compound  space group  functional  result  measured
Ba2Pd6SbAs  R-3m, rhombohedral  DFT (r2SCAN)  absolute value of eQV_zz/h at the antimony nucleus 121 MHz; highest nuclear quadrupole resonance frequency of antimony 36.2 MHz; principal component of the electric field gradient at the arsenic site 5.80 ×10²¹ V/m²; EFG asymmetry (As) 0.00; absolute value of eQV_zz/h at the arsenic nucleus 43.6 MHz; highest nuclear quadrupole resonance frequency of arsenic 21.8 MHz  -
Gd3MgPdCd2Ga2  Amm2, orthorhombic  DFT (r2SCAN)  absolute value of eQV_zz/h at the palladium nucleus 75.9 MHz; highest nuclear quadrupole resonance frequency of palladium 20.6 MHz; principal component of the electric field gradient at the cadmium site -1.50 ×10²¹ V/m²; EFG asymmetry (Cd) 0.24; principal component of the electric field gradient at the gallium site -5.80 ×10²¹ V/m²; EFG asymmetry (Ga) 0.39  -
NdPdSb  P63/mmc  DFT (r2SCAN)  absolute value of eQV_zz/h at the antimony nucleus 101 MHz; highest nuclear quadrupole resonance frequency of antimony 30.4 MHz  -
rhombohedral KNbO3  R3m, rhombohedral  DFT (r2SCAN)  absolute value of eQV_zz/h at the niobium nucleus 16.1 MHz; highest nuclear quadrupole resonance frequency of niobium 2.68 MHz; principal component of the electric field gradient at the oxygen site 2.03 ×10²¹ V/m²; EFG asymmetry (O) 0.06; absolute value of eQV_zz/h at the oxygen nucleus 1.25 MHz; highest nuclear quadrupole resonance frequency of oxygen 0.376 MHz  KNbO3 (Amm2): quadrupole coupling = 23.1 MHz (for Nb, for ⁹³Nb)